First-principles data

| Crystal | Space group | lab value | Method | Volume [Å³/atom] |
|---|---|---|---|---|
| antiperovskite Ba3SnO | Pm-3m, No. 221 | volume 32.34 Å³/atom (diffraction) | LDA | 30.7 |